Calculated properties

alpha-Ga₂O₃ (space group R3̄c, No. 167), (101̄0) in-plane biaxial strain of +1% by HSEsol → theoretical Eg (direct) 4.526 eV; vs measured: unstrained Ga2O3 (corundum, R-3c): smallest direct gap 5.32 eV
ordered Cs₀.₅K₀.₅NaTe (space group P4mm, No. 99) by mBJ (remark: doubtful) → hole conductivity effective mass (directional harmonic mean) 1.323 m₀
ordered Mg₀.₂₅Hg₀.₂₅Zn₀.₅Te (space group P3m1, No. 156) by PBEsol → bulk modulus B 43 GPa
Cd1 Ga2 Sc3 (space group P4/mmm, No. 123) by rVV10 → DOS near EF (about ±0.2 eV) 0.653 states/eV per atom
GaAl3N3As (space group Pm), +1.6% uniaxial strain along [100], other dimensions held by PBEsol (remark: without LO-TO splitting) → maximum zone-center phonon frequency (no LO-TO splitting) 691 cm^-1
Hf1 In4 V2 (space group I4/mmm, No. 139) by PET-OMAD-S (machine-learned potential) → enthalpy of formation 0.10 eV per atom
ordered Mg₀.₅Cd₀.₅O (space group R3m, No. 160), 2 GPa by r2SCAN (remark: without LO-TO splitting) → maximum zone-center phonon frequency (no LO-TO splitting) 583 cm^-1
Cd1 P4 S1 Tl4 (space group R3m, No. 160) by SevenNet-l3i5 (machine-learned potential) → lowest zone-centre optic mode frequency (negative when imaginary) 25.53 cm^-1
SrPAs (space group Cmcm) by optB86b-vdW (remark: doubtful) → DOS near EF (about ±0.2 eV) 0.292 states/eV per atom
K2PtS2 (space group Immm) by rev-vdW-DF2 → atomic volume 24.0 Å3/atom; vs measured: volume 23.82 Å³/atom (diffraction)
Ag1 Ga2 La1 Zn1 (space group I4̄m2, No. 119) by PET-OMat-S (machine-learned potential) → Hill shear modulus 35.53 GPa, E_VRH 91.26 GPa, c11 115.6 GPa, c12 37.05 GPa, c13 57.09 GPa, c33 101.1 GPa
antifluorite Mg₂Si, under uniaxial strain of +2% in the [111] direction by PET-OMat-S (machine-learned potential) → atomic volume 21.7 Å3/atom; vs measured: unstrained Mg2Si (Fm-3m): volume 21.34 Å³/atom (diffraction)
Cu2 Ge1 S3 Se1 Zn1 (space group Cm, No. 8) by SevenNet-l3i5 (machine-learned potential) → enthalpy of formation -0.43 eV per atom
MgGa2SiSb4 (space group I-42m) by r2SCAN+D3(BJ)-ATM → enthalpy of formation -0.15 eV per atom
VSnS2Se2 (space group P-3m1) by rVV10 → DOS near EF (about ±0.2 eV) 0.320 states/eV per atom, spin polarization near the Fermi level 80.60 %, largest atomic spin magnetic moment 1.211 μ_B
Ce1 Cu1 O1 Se1 (space group P4/nmm, No. 129) by BEEF-vdW → DOS near EF (about ±0.2 eV) 1.600 states/eV per atom, spin polarization near the Fermi level 99.99 %, largest atomic spin magnetic moment 0.963 μ_B
BaWF6 (space group R-3m), on the lattice of BaPbF6 by r2SCAN (remark: doubtful: the gap is so narrow that the bands may be crossed or inverted) → theoretical Eg (direct) 0.171 eV
orthorhombic WP₂, (100) in-plane biaxial strain of -2% by HSEsol+SOC → theoretical Eg 0.00 eV; vs measured: unstrained WP2 (Cmc21): band gap 0 eV (a metal, no gap)
ZnTe (space group F-43m), +6.75% shear strain between [001] and [110] by mBJ → theoretical Eg 2.14 eV; vs measured: unstrained ZnTe (sphalerite, F-43m): band gap 2.25 eV (at Γ)
Ba2N (space group P4/nmm) by PBEsol+D3(BJ) → theoretical Eg 0.00 eV; vs measured: Ba2N (R-3m): band gap 0 eV (metallic, no gap)
Hf3VC4 (space group Pm-3m) by MS-PBEl → theoretical Eg 0.00 eV
Al2 Ga1 N3 (space group Imm2, No. 44), 12 GPa by PBEsol → atomic volume 10.2 Å3/atom
B2 P1 Sb1 (space group I4̄2d, No. 122) by LDA → theoretical Eg (direct) 0.974 eV
Be1 Hg2 S5 Zn2 (space group R3m, No. 160) by AM05 (remark: doubtful: it includes the strain energy of another functional's geometry) → enthalpy of formation -0.47 eV per atom